DFT results

compound  space group  theory  volume [A^3/atom]  experimental value
HfZrCu2  P1, No. 1  r2SCAN meta-GGA  17.0  -
ScTaCo2BiSb  I-4, No. 82  r2SCAN meta-GGA  18.3  -
calcium dicarbide (CaC2)  Pa-3, No. 205  HSE06 hybrid DFT  16.6  CaC2 (P-1): volume 16.32 Å³/atom (diffraction)
NdAl2C2  P-3m1, No. 164  r2SCAN meta-GGA  13.6  -
Li4SnC4  P-3m1, No. 164  r2SCAN meta-GGA  14.8  -
TaBS  R3m, No. 160  r²SCAN+D4  14.4  -
Ta4V5CrGe2  Amm2, No. 38  r2SCAN meta-GGA  14.8  -
La7ScMo6O30  R-3, No. 148  r²SCAN+U  13.1  -